Simulation summary

compound  space group  system  method  remark  result  lab value
Li2TaNbS6  R3  -  PBEsol  -  E$_{form}$ -1.0 eV atom⁻¹  -
CdTeMoO$_{6}$  P-42$_{1}$m, #113  +2.4% biaxial strain in the (001) plane  PBE+D3(BJ)  -  volume per atom 15 Å³/atom  unstrained CdTeMoO6 (P-421m): volume 14.07 Å³/atom (293 K, diffraction)
orthorhombic iron diselenide  -  +1.5% uniaxial strain along [001]  HSE06  doubtful  calculated smallest valence-to-conduction band gap at the same k-point 2.178 eV  -
InGaS2  R3m  -  PBE+D3(BJ)  -  C$_{13}$ 12.47 GPa; C$_{33}$ 38.18 GPa; C$_{44}$ 12.06 GPa  -
HfTaNb4N6  Pm  -3.6% uniaxial strain along [010], other dimensions held  r2SCAN  -  mean distance to the closest neighbouring atom 2.179 angstrom; distance from niobium to the closest atom in its first coordination shell 2.163 angstrom; first-shell Nb bond distance (max.) 2.243 angstrom  -
Ga$_{3}$PAs$_{2}$  Cm, #8  +2% uniaxial strain along [010]  PBE  -  strain energy per atom 3.067 meV atom⁻¹; uniaxial stress (tension positive) 2.134 GPa  -
Ga3LuO6  Cm  -  PBEsol  -  effective mass of electrons 0.27 m0  -
zinc-blende Si$_{0.5}$Ge$_{0.5}$  -  +3.38% shear strain between [110] and [001]  GW (G0W0 from PBE)  -  calculated band gap 0.8 eV  Si0.5Ge0.5 (alloy, amorphous): optical gap 1.43 eV (film, hydrogenated a-Si,Ge:H, about 50 at.% Ge, magnetron sputtered, Tauc plot)
InSbNi2O6  R3  -  PBEsol  doubtful: the gap is so narrow that the bands may be crossed or inverted  calculated band gap 0.1 eV  -
cubic potassium tantalum oxide  -  -1.5% uniaxial strain along [111]  PBE  without LO-TO splitting  maximum zone-center phonon frequency (no LO-TO splitting) 520 cm-1  unstrained KTaO3 (Pm-3m): highest zone-centre phonon 546 cm⁻¹ (single crystal, 300 K, hyper-Raman scattering)
ordered WSe$_{1.75}$Te$_{0.25}$  P3m1, #156  +3% biaxial strain in the (0001) plane, other dimensions held  SCAN  -  calculated smallest valence-to-conduction band gap at the same k-point 0.775 eV  -
ordered Nb$_{0.5}$Ta$_{0.5}$  R-3m, #166  -  PBEsol  -  volume per atom 18 Å³/atom  -
W$_{2}$Mo$_{2}$GeSi$_{7}$  P4mm, #99  -  PBE  -  density of states within about 0.4 eV of the Fermi energy 0.143 states/eV per atom  -
InN  F-43m  -  PBEsol  -  lattice constant a 4.978 angstrom; crystal density 6.937 g cm⁻³; mean distance to the closest neighbouring atom 2.156 angstrom  a = 4.98 Å (3C, 298 K), density 6.97 g/cm³ (cubic, X-ray)
ordered Sn$_{0.25}$Ge$_{0.75}$Se  Pm, #6  -3.6% uniaxial strain along [010]  GLLB-SC  doubtful: the result may have an error that comes from the set-up or the analysis  effective mass of electrons 0.50 m0  -
Pd$_{2}$NI  P4$_{2}$, #77  -  PET-MAD-S 1.6 (machine-learned potential)  without LO-TO splitting  maximum zone-center phonon frequency (no LO-TO splitting) 771 cm-1  -
WZrRuN$_{3}$  P-6, #174  on the lattice of TaZrRuN3  vdW-DF-C09  -  density of states within about 0.2 eV of the Fermi energy 0.728 states/eV per atom  -
fluorite cadmium(II) fluoride  -  -  PET-MAD-S 1.6 (machine-learned potential)  -  min. optical phonon freq. at Γ (imag. as negative) 228.3 cm-1  -
Hf$_{3}$NbC$_{4}$  Pm-3m, #221  at 4 GPa  PBE  doubtful  Fermi-level density of states 0.192 states/eV per atom  -
ScGe$_{2}$SbTe$_{5}$  P3m1, #156  +1% uniaxial strain along [11-20], other dimensions held  LDA  -  orientationally averaged effective hole mass (harmonic average) 0.128 m0  -
ordered Hf$_{0.5}$Zr$_{0.5}$S$_{2}$  Pmmn, #59  -  HSE06@PBE  -  calculated band gap 1.7 eV  -
FeCo$_{7}$  Pmm2, #25  -  LDA  -  density of states within about 0.2 eV of the Fermi energy 1.036 states/eV per atom; spin polarization ratio near the Fermi energy -52.40 %; largest local spin magnetic moment μ$_{spin}$ 2.314 Bohr magnetons  -
gamma′-TiCo$_{3}$  -  -  PBEsol  -  density of states within about 0.2 eV of the Fermi energy 1.147 states/eV per atom; average Fermi velocity 2.407 10⁵ m/s; spin polarization ratio near the Fermi energy -67.34 %; largest local spin magnetic moment μ$_{spin}$ 1.078 Bohr magnetons  -
InAl$_{2}$BP$_{4}$  R3m, #160  on the lattice of InAl2BAs4  PET-MAD-S 1.6 (machine-learned potential)  without LO-TO splitting  maximum zone-center phonon frequency (no LO-TO splitting) 648 cm-1  -